Formula	Space group	Case	measured	Method	Remark	Result
Lu-Au-Sn compound LuAuSn	P6₃mc, hexagonal	3 GPa	LuAuSn (F-43m) at ambient pressure: volume 23.58 Å³/atom (diffraction)	WC	-	volume 22 Å³/atom
Sn₂Si₃Ge₅	Imm2, orthorhombic	-	-	DFT-PBE	-	volume 25 Å³/atom
rock-salt TiN	Fm-3m	-	shear modulus 173 GPa (Brillouin scattering), Young's modulus 450 GPa (298 K), C11 625 GPa (cubic), C12 165 GPa (cubic)	DFT (LDA)	-	density of states within about 0.2 eV of the Fermi level 0.389 states/eV per atom; mean Fermi velocity 7.479 10⁵ m/s; shear modulus (Hill average) 216.3 GPa; Young's modulus (Hill average) 531.2 GPa; elastic constant C11 704.5 GPa; elastic constant C12 136.2 GPa
Rb-Ag-In compound RbAg₄In₆	P-6m2, hexagonal	-	-	DFT-PBEsol	-	theoretical band gap 0.0 eV
barium zirconium lead oxide Ba₂ZrPbO₆	P4/mmm, tetragonal	-	-	DFT-PBEsol	-	electron effective mass 0.20 m_e
Pt-Cu-Al compound PtCu₆Al	R-3m, rhombohedral	-	-	DFT (LDA)	-	lattice constant a 4.049 Å; lattice constant c 20.05 Å; density 10.56 g/cm³; mean distance to the nearest neighbour 2.455 Å
beta-tin Si	I4₁/amd, tetragonal	+2% biaxial strain parallel to (001), zero out-of-plane strain	-	GFN1-xTB (tight binding)	-	density of states within about 0.2 eV of the Fermi level 0.548 states/eV per atom; mean Fermi velocity 7.930 10⁵ m/s; energy relative to the unstrained cell 11.00 meV/atom; mean in-plane stress, positive in tension 4.723 GPa
zirconium vanadium carbide ZrVC₂	C2/m, monoclinic	+0.8% strain applied along the [100] axis	-	DFT-r2SCAN	-	longest distance from C to its first shell of neighbours 2.337 Å; mean transverse strain -0.250 %
NbVO5	Pmn21	-	-	DFT-r2SCAN	-	electron effective mass 1.55 m_e
yttrium aluminum oxide Y₃AlO₆	Cm, monoclinic	-	-	MACE-MPA-0+D3(BJ) (machine-learned potential)	-	shear modulus (Hill average) 39.47 GPa; Young's modulus (Hill average) 100.7 GPa; Poisson's ratio (Hill average) 0.276; longitudinal speed of sound in a polycrystal 5.319 km/s; transverse speed of sound in a polycrystal 2.959 km/s; elastic Debye temperature 403.7 K
MgAl2ZrO6	R32	-	-	MACE-MPA-0 (machine-learned potential)	-	formation energy -3.1 eV/atom
tin lead silicide Sn₂Pb₅Si	P3m1, trigonal	-	-	PET-OMat-S (machine-learned potential)	-	bulk modulus 31 GPa
scandium copper indium oxide ScCu₂InO₄	C2/m, monoclinic	+0.75% strain applied along the [001] axis	-	DFT-r2SCAN	doubtful	hole mass (harmonic mean over directions) 3.577 m_e
Zr2TiGeO8	Cm	-3.6% biaxial strain in the (010) plane	-	DFT-PBEsol	doubtful	hole mass (harmonic mean over directions) 1.593 m_e
wurtzite BeTe	-	-	BeTe (F-43m): smallest direct gap 4.2 eV	HSE06@PBE	-	theoretical smallest direct gap 3.570 eV
La4NiMn2O10	I4/mmm	-	-	PBE+U	-	lattice constant a 3.946 Å; lattice constant c 28.38 Å